DFT results

With HSE, we obtain for cubic FeCo2Si (Pm-3m, No. 221) (remark: doubtful: it includes the strain energy of another functional's geometry) an E_f of -0.47 eV/atom. Measurements on FeCo2Si (Fm-3m) find a formation enthalpy of -154 kJ/mol (powder, 298 K, high-temperature direct synthesis calorimetry). With GGA-PBEsol, we obtain for trigonal TaVC2 (P3, No. 143) a mean density of states in a window of roughly ±0.4 eV centred on EF of 0.501 states/eV per atom. With LDA, we obtain for a (110)-oriented surface of half-Heusler CdNaAs (13.8 Å slab) an E_vac − E_CBM of 3.50 eV. Calculations on cubic AlCuNiZr (F-43m, No. 216) with PET-OMat-S (machine-learned potential) yield an E_f of -0.51 eV/atom. Calculations on a (010)-oriented surface of orthorhombic Fe2LaC2 (Fddd, No. 70) (6.4 Å slab) with r²SCAN yield an average nearest-neighbour interatomic distance of 2.045 Å, an extent of the slab's atomic coordinates along the surface normal of 5.124 Å and a minimum distance between any two atoms of 1.855 Å. With GGA-PBEsol, we obtain for the Ge_Bi defect (8-fold site) in orthorhombic Bi2ZnCaBa (Cmc2_1, No. 36) (1 out of 12) a ΔE_sub of 0.67 eV. Calculations on the Mo_W defect in trigonal WTiP2 (P-3m1, No. 164) (1 out of 9) with r2SCAN+SOC yield a ΔE_sub of -0.50 eV. Calculations on a neutral O vacancy (site 2 of 2) in LaY3O6 (R3) (30-atom cell, from the pure elements) with r²SCAN yield a formation enthalpy of 6.92 eV. With SCAN+rVV10, we obtain for the neutral V_O defect (site 1 of 2) in tetragonal W2SrBaO8 (I-4m2, No. 119) (36-atom simulation cell) (remark: doubtful) a calculated width of the largest electronic gap close to EF of 2.485 eV. Calculations on the Cd_Ca defect (4-fold site) in orthorhombic Sn3Ca5H (Fmmm, No. 69) (1 out of 20) with PET-OMat-S (machine-learned potential) yield a ΔE_sub of 0.82 eV. Calculations on brannerite-type Ti2ThO6 with GGA-PBEsol yield a volume of 12.7 Å3/atom. Experimentally, it has a volume of 12.86 Å³/atom (diffraction). With N12, we obtain for Fe substituting for Hg in Cu2HgSiSe4 (Pmn21) (1 in 4) (remark: doubtful: it includes the strain energy of another functional's geometry) a ΔE_sub of 0.75 eV. With r²SCAN, we obtain for a (100)-oriented surface of monoclinic Co5Cr (C2/m, No. 12) (7.3 Å slab) a mean density of states in a window of roughly ±0.2 eV centred on EF of 1.035 states/eV per atom, a spin polarisation in the vicinity of the Fermi level of -40.40 % and a maximum atom-resolved spin moment of 1.883 Bohr magnetons. With GGA-PBEsol, we obtain for hexagonal Co3UScGe (P6_3mc, No. 186) a volumetric mass density of 10.69 g/cm3, an average nearest-neighbour interatomic distance of 2.498 Å, a unit-cell parameter a of 5.046 Å, a c lattice constant of 7.502 Å, a mean interatomic distance between uranium and its 16 nearest neighbouring atoms of 2.901 Å and a mean interatomic distance between scandium and its 16 nearest neighbouring atoms of 2.900 Å. With GGA-PBEsol, we obtain for the Ni_Rh defect in cubic RhMoZrHf (F-43m, No. 216) (1 out of 8) a ΔE_sub of 0.95 eV. Calculations on the Bi_As defect (4-fold site) in tetragonal Pd4La2As3Te (P-4m2, No. 115) (16.7% Bi substitution) with r²SCAN yield a mean density of states in a window of roughly ±0.4 eV centred on EF of 0.437 states/eV per atom.